First-principles data

Q: What does PBEsol give for Ni₈N [Fm-3m]?
A: The average volume per atom is 10.0 Å³/atom.

Task: estimate the PBEsol result for ordered PbSnSeTe₀.₅S₀.₅ [Cm] (-0.8% uniaxial deformation along [010]) (remark: doubtful: the gap is so narrow that the bands may be crossed or inverted).
Answer: theoretical minimum direct band gap 0.130 eV

Task: estimate the HSEsol result for Ga3NPSb [P3m1] (at 2 GPa).
Answer: average volume per atom 18.8 Å³/atom

Q: What does PET-OMat-S (machine-learned potential) give for HfMnF₆ [R-3] (lattice parameters set to MnTiF₆ values)?
A: The wavenumber of the lowest-lying optical phonon at the Brillouin zone centre (negative if imaginary) is 71.47 cm-1.

Task: estimate the r2SCAN result for MgSiP₂O₈ [C2/m].
Answer: average electron effective mass 0.47 m_0

Q: What does WC give for PtNi4 [I4/m]?
A: The net magnetization is 0.58 μB per atom.

Q: What does PBEsol give for MgSrSb [I4/mmm]?
A: The wavenumber of the lowest-lying optical phonon at the Brillouin zone centre (negative if imaginary) is 63.65 cm-1.

Task: estimate the SCAN0 result for TaLiTe₂ [P6₃/mmc].
Answer: theoretical electronic band gap 1.67 eV

Task: estimate the r2SCAN result for Ni2B [I4/mcm] (-1% biaxial strain in the (001) plane).
Answer: average volume per atom 8.4 Å³/atom
Experimentally, unstrained Ni2B (I4/mcm) has a volume of 8.82 Å³/atom (diffraction).

Q: What does DD-r²SCANH give for ordered Mg₀.₁₂₅Zn₀.₈₇₅O [P3m1]?
A: The theoretical electronic band gap is 3.81 eV.

Q: What does TASK give for RhNaRb₂I₄Br₂ [C2/m]?
A: The theoretical minimum direct band gap is 1.857 eV.

Task: estimate the LDA result for TlS₃Cl [R3m].
Answer: formation energy from the elements -0.10 eV/atom